Calculations on La2ScMg in Fm-3m, cubic with linear response in PBEsol yield an electron-phonon coupling constant of 0.76.

Calculations on NbGeSb in P4/nmm, tetragonal with linear response in PBEsol yield an electron-phonon coupling constant of 0.14.

With linear response in PBEsol, we obtain for LaRuGe in P4/nmm, tetragonal an electron-phonon coupling constant of 0.50.

Calculations on Hf3Tc3GaGe2 in P-62m, hexagonal with linear response in r²SCAN yield an electron-phonon coupling constant of 0.54.

Calculations on SrNiSb in P-6m2, hexagonal with linear response in PBEsol yield an electron-phonon coupling constant of 0.30.

Calculations on TiSnTe in P4/nmm, tetragonal with linear response in PBEsol yield an electron-phonon coupling constant of 0.15.

With linear response in PBEsol, we obtain for LiPdAl2 in Fm-3m, cubic an electron-phonon coupling constant of 0.27.

With linear response in PBEsol, we obtain for TiTa2W in F-43m, cubic an electron-phonon coupling constant of 1.06.

Calculations on Ti2Os in I4/mmm, tetragonal with linear response in PBEsol yield an electron-phonon coupling constant of 0.43.

With linear response in r²SCAN, we obtain for LaPdSi3 in I4mm, tetragonal an electron-phonon coupling constant of 0.41. Measurements on it find an electron–phonon coupling constant of 0.51 (polycrystal, by McMillan's formula, from Tc and Debye temperature).

With linear response in r²SCAN, we obtain for ZrTc2 in Fd-3m, cubic an electron-phonon coupling constant of 1.77.

With linear response in PBEsol, we obtain for Ba2PdZn in Amm2, orthorhombic an electron-phonon coupling constant of 0.37.

Calculations on Na2Pb5Sn in P4/mmm, tetragonal with linear response in PBEsol yield an electron-phonon coupling constant of 1.04.

With linear response in PBEsol, we obtain for TaSiP in P4/nmm, tetragonal an electron-phonon coupling constant of 0.27.

Calculations on YPdSi3 in I4mm, tetragonal with linear response in r²SCAN yield an electron-phonon coupling constant of 0.88.

With linear response in PBEsol, we obtain for LaTcSi in P4/nmm, tetragonal an electron-phonon coupling constant of 0.47.

With linear response in r²SCAN, we obtain for LuRh3B2 in P6/mmm, hexagonal an electron-phonon coupling constant of 0.95.

With linear response in PBEsol, we obtain for PtGaGe in F-43m, cubic an electron-phonon coupling constant of 0.56.

With linear response in r²SCAN, we obtain for AgCdAl8 in R3m, rhombohedral an electron-phonon coupling constant of 0.36.

Calculations on rhombohedral Ni3S2 with linear response in PBEsol yield an electron-phonon coupling constant of 0.14.

Calculations on AuTl2 in I4/mcm with linear response in PBEsol yield an electron-phonon coupling constant of 0.86.

With linear response in PBEsol, we obtain for Mg2AlB6 in P6/mmm, hexagonal an electron-phonon coupling constant of 0.41.

Calculations on Ti4Mo3Zn in P4mm, tetragonal with linear response in PBEsol yield an electron-phonon coupling constant of 0.83.

Calculations on La2AcIn in P4/mmm, tetragonal with linear response in PBEsol yield an electron-phonon coupling constant of 1.42.

Calculations on BaAuSi in P213, cubic with linear response in PBEsol yield an electron-phonon coupling constant of 0.29.

With linear response in PBEsol, we obtain for Lu4RuOs in P4/mmm, tetragonal an electron-phonon coupling constant of 0.13.

With linear response in PBEsol, we obtain for ZrCu2Hg in Fm-3m an electron-phonon coupling constant of 0.34.

With linear response in r²SCAN, we obtain for LiSnSe2 in I41/amd, tetragonal an electron-phonon coupling constant of 0.71.

With linear response in PBEsol, we obtain for Sc2OsIn in Fm-3m an electron-phonon coupling constant of 0.36.

Calculations on Ta2W in I4/mmm with linear response in PBEsol yield an electron-phonon coupling constant of 0.54.

With linear response in PBEsol, we obtain for BaPd in P63/mmc an electron-phonon coupling constant of 0.12.

With linear response in PBEsol, we obtain for La7Lu in Fm-3m, cubic an electron-phonon coupling constant of 1.29.